{"formula": "awaruite (Ni3Fe)", "case": "+1.2% (001) biaxial strain", "xc": "CHGNet 0.3.0 (machine-learned potential)", "volume per atom [Å3/atom]": 11.0, "experiment": "unstrained Ni3Fe (Pm-3m): volume = 11.14 Å³/atom (diffraction)"}
{"formula": "trigonal CdSiAs2", "sg": "#156", "case": "at p = 1 GPa", "xc": "PET-MAD-S 1.6 (machine-learned potential)", "volume per atom [Å3/atom]": 24.5}
{"formula": "hexagonal Lu4Mn5Fe3", "sg": "#194", "xc": "DFT (PBE)", "volume per atom [Å3/atom]": 15.2}
{"formula": "tetragonal ordered Hf0.5Zr0.5O2", "sg": "#115", "case": "+3.6% (001) biaxial strain", "xc": "MACE-MPA-0+D3(BJ) (machine-learned potential)", "volume per atom [Å3/atom]": 12.0}